Computed values

According to SevenNet-0 (machine-learned potential), InGa3Al2Sb6 in P3m1 has a G$_{VRH}$ of 15.09 GPa, an isotropic Young's modulus in the Voigt–Reuss–Hill (VRH) scheme of 40.46 GPa, a single-crystal elastic constant C11 of 62.90 GPa, a single-crystal elastic constant C12 of 32.35 GPa, a single-crystal elastic constant C13 of 30.91 GPa and a single-crystal elastic constant C33 of 66.67 GPa.
According to PBE+D4, KI in P6$_3$/mmc, No. 194 (at 1 GPa) has a G$_{VRH}$ of 6.28 GPa, an isotropic Young's modulus in the Voigt–Reuss–Hill (VRH) scheme of 16.78 GPa, a single-crystal elastic constant C11 of 20.83 GPa, a single-crystal elastic constant C12 of 14.86 GPa and a single-crystal elastic constant C13 of 13.48 GPa. Measurements on KI (Fm-3m) at ambient pressure find a Young's modulus of 14 GPa. Measurements on KI (rock salt, Fm-3m) at ambient pressure find a shear modulus of 5.91 GPa (single crystal, 300 K, Hill average of single-crystal constants, ultrasonic pulse).
At the PET-OMat-S (machine-learned potential) level, La3In4Cl in I4/mcm shows a G$_{VRH}$ of 32.03 GPa, an isotropic Young's modulus in the Voigt–Reuss–Hill (VRH) scheme of 79.13 GPa, a single-crystal elastic constant C11 of 92.71 GPa, a single-crystal elastic constant C12 of 18.83 GPa, a single-crystal elastic constant C13 of 33.49 GPa and a single-crystal elastic constant C33 of 92.59 GPa.
According to PET-OMAD-S (machine-learned potential), Ge$_3$Si$_3$N$_8$ in P3, No. 143 has a G$_{VRH}$ of 106.8 GPa, an isotropic Young's modulus in the Voigt–Reuss–Hill (VRH) scheme of 271.3 GPa, a single-crystal elastic constant C11 of 340.2 GPa, a single-crystal elastic constant C12 of 126.4 GPa, a single-crystal elastic constant C13 of 115.8 GPa and a single-crystal elastic constant C33 of 375.3 GPa.
According to DFT (LDA), Cd$_2$AsCl in R3m, No. 160 (remark: doubtful: the cell is unstable against strain in DFT) has a G$_{VRH}$ of 9.29 GPa, an isotropic Young's modulus in the Voigt–Reuss–Hill (VRH) scheme of 25.74 GPa, a single-crystal elastic constant C11 of 80.37 GPa, a single-crystal elastic constant C12 of 52.65 GPa, a single-crystal elastic constant C13 of 21.16 GPa and a single-crystal elastic constant C33 of 35.59 GPa.
At the GFN1-xTB (tight binding) level, GeSi3C4 in P3m1 (on the lattice of PbSi3C4) shows a G$_{VRH}$ of 115.5 GPa, an isotropic Young's modulus in the Voigt–Reuss–Hill (VRH) scheme of 267.7 GPa, a single-crystal elastic constant C11 of 305.0 GPa, a single-crystal elastic constant C12 of 64.27 GPa and a single-crystal elastic constant C13 of 32.13 GPa.
At the MACE-MPA-0 (machine-learned potential) level, NbMo in Cmmm, No. 65 shows a G$_{VRH}$ of 75.90 GPa, an isotropic Young's modulus in the Voigt–Reuss–Hill (VRH) scheme of 206.8 GPa, a Hill-averaged Poisson ratio of 0.362, a polycrystalline longitudinal sound velocity of 6.135 km s⁻¹, a v$_t$ (polycrystal) of 2.850 km s⁻¹ and an elastic Debye temperature θ$_D$ of 373.3 K. As measured, Nb0.5Mo0.5 (alloy, bcc, Im-3m) has a Debye temperature of 380 K (calorimetric).
At the MACE-MPA-0 (machine-learned potential) level, TiMoB$_4$ in Pmmm, No. 47 shows a G$_{VRH}$ of 233.3 GPa and an isotropic Young's modulus in the Voigt–Reuss–Hill (VRH) scheme of 552.6 GPa.
At the PET-OMat-S (machine-learned potential) level, Hf$_3$IrSi$_4$ in Pm, No. 6 shows a G$_{VRH}$ of 66.78 GPa, an isotropic Young's modulus in the Voigt–Reuss–Hill (VRH) scheme of 175.6 GPa, a Hill-averaged Poisson ratio of 0.315, a polycrystalline longitudinal sound velocity of 4.811 km s⁻¹, a v$_t$ (polycrystal) of 2.500 km s⁻¹ and an elastic Debye temperature θ$_D$ of 328.4 K.
According to SevenNet-0 (machine-learned potential), CsCl-type NiAl has a G$_{VRH}$ of 35.28 GPa, an isotropic Young's modulus in the Voigt–Reuss–Hill (VRH) scheme of 99.07 GPa, a single-crystal elastic constant C11 of 190.4 GPa, a single-crystal elastic constant C12 of 163.0 GPa, a single-crystal elastic constant C44 of 65.05 GPa and a Hill-averaged Poisson ratio of 0.404. When it is measured, the shear modulus is 71.5 GPa (polycrystal, 295 K), the Young's modulus is 190 GPa, the C11 is 204.6 GPa (single crystal), the C12 is 143 GPa (B2, single crystal, 298 K), the C44 is 112 GPa (B2, single crystal, 298 K) and the Poisson's ratio is 0.307.
According to PET-MAD-S 1.6 (machine-learned potential), Pb$_5$Ge$_2$Si$_5$ in Pmm2, No. 25 has a G$_{VRH}$ of 21.70 GPa, an isotropic Young's modulus in the Voigt–Reuss–Hill (VRH) scheme of 57.22 GPa, a Hill-averaged Poisson ratio of 0.319, a polycrystalline longitudinal sound velocity of 3.581 km s⁻¹, a v$_t$ (polycrystal) of 1.848 km s⁻¹ and an elastic Debye temperature θ$_D$ of 201.0 K.
At the MACE-MPA-0 (machine-learned potential) level, ZnSnO$_3$ in R32, No. 155 shows a G$_{VRH}$ of 49.81 GPa, an isotropic Young's modulus in the Voigt–Reuss–Hill (VRH) scheme of 135.1 GPa, a single-crystal elastic constant C11 of 246.6 GPa, a single-crystal elastic constant C12 of 141.7 GPa, a single-crystal elastic constant C13 of 101.1 GPa and a single-crystal elastic constant C33 of 238.2 GPa.